Simulation summary

ordered In0.375Ga0.25Al0.375P (Cm), (001)-plane biaxial strain: -0.75%; DFT-r2SCAN; volume per atom: 22.0 A^3/atom
NaMnO2 (sodium manganese dioxide) (P-1), (001)-plane biaxial strain: -3.6%; DFT (LDA); largest atomic spin magnetic moment: 3.672 μ_B [experimental value: unstrained NaMnO2 (P-1): ordered moment = 2.92 μB (for Mn, neutron powder diffraction)]
Cu2NiRh2 (Immm); DFT-PBEsol; mass per unit volume: 10.69 g/cc; average nearest-neighbor distance: 2.480 angstrom; unit cell dimension a: 2.630 angstrom; length of lattice vector b: 3.630 angstrom; cell parameter along the c axis: 12.75 angstrom; average distance from the Rh site to its 12 nearest neighbors: 2.604 angstrom
PtPd (P4/mmm), on the lattice of PtAu; DFT-PBE; average DOS within approximately ±0.2 eV of the Fermi level: 2.193 states/eV per atom; GH: 34.81 GPa; Young's modulus (Voigt–Reuss–Hill average): 95.78 GPa; C11: 215.4 GPa; C12: 78.01 GPa; C13: 105.2 GPa
Al3PAsSb (P3m1), +0.75% shear strain between [0001] and [11-20]; AM05; calculated lowest direct bandgap: 0.658 eV
SnAl2ZnO6 (P-3m1); MACE-MPA-0+D3(BJ) (machine-learned potential); volume per atom: 11.2 A^3/atom
Sn2In3Ag3 (Pmm2), under an applied pressure of 4 GPa; DFT-r2SCAN; volume per atom: 21.9 A^3/atom
Sn2Si4CGe5 (P1); GFN1-xTB (tight binding); GH: 32.38 GPa; Young's modulus (Voigt–Reuss–Hill average): 85.27 GPa; Poisson's ratio (Voigt–Reuss–Hill average): 0.317; Vickers hardness (empirical model): 4.889 GPa; longitudinal sound velocity vl (polycrystalline): 5.147 km/s; vt (polycrystal): 2.665 km/s
Pb3Sn2SeTe4 (Cm); DFT (LDA) (remark: doubtful: the gap is so narrow that the bands may be inverted); effective mass of electrons: 0.21 m0
InScZnO4 (R3m), +1% uniaxial strain along [11-20]; DFT (LDA); mean transverse strain ε_trans: -0.378 %
Sn2SbI (P-6m2); DFT (LDA) (remark: doubtful: differences from other cells or methods may come from unequal k-meshes, smearings or other settings); C44: 26.20 GPa
GaB2N2P (Cm); rVV10; min. optical phonon freq. at Γ (imag. as negative): -85.56 cm-1
Al2LuLaO6 (R32), biaxially strained by +2.4% in the (0001) plane, cell otherwise fixed; PET-MAD-S 1.6 (machine-learned potential); ΔE vs. the undeformed cell: 18.18 meV atom⁻¹; mean in-plane stress σ∥ (positive = tensile): 11.10 GPa
ZnPtLi2 (P4/mmm); DFT-PBEsol (remark: doubtful); volume per atom: 13.4 A^3/atom
SrPbPI (Pmm2); GLLB-SC (remark: doubtful); effective mass of electrons: 0.82 m0
ordered Mg0.5Zn0.5O (P3m1); DFT-PBE; volume per atom: 12.2 A^3/atom
Sn8CuSb (C222); DFT-r2SCAN (remark: doubtful: it includes the strain energy of another functional's geometry); ΔHf: 0.18 eV atom⁻¹
NiMn2SnO6 (R3); WC; calculated VBM–CBM gap: 0.00 eV
ordered Ba0.5Sr0.5RuO3 (Fm-3m); MACE-MPA-0 (machine-learned potential); GH: 60.95 GPa; Young's modulus (Voigt–Reuss–Hill average): 162.8 GPa; C11: 230.1 GPa; C12: 132.1 GPa; C44: 70.55 GPa; Poisson's ratio (Voigt–Reuss–Hill average): 0.335
Al4NiCo3 (R3); EAM (force field); C11: 75.52 GPa; C12: 107.0 GPa; C13: 68.72 GPa; C33: 89.87 GPa; C44: -23.87 GPa
TiSiC2 (R3m); DFT-r2SCAN; effective mass of electrons: 0.71 m0
Cu3Ni (R-3m), (0001)-plane biaxial strain: +1%; DFT-PBE (remark: doubtful); mean in-plane stress σ∥ (positive = tensile): 2.971 GPa
CsKMnF5 (C2/m); DFT-r2SCAN; magnetization M: 0.50 Bohr magnetons per atom
PbS (lead sulfide) (Fm-3m), in the PbSe lattice; LDA (VWN); calculated lowest direct bandgap: 0.635 eV [experimental value: unstrained PbS (rocksalt, Fm-3m): smallest direct gap = 0.41 eV (300 K, direct)]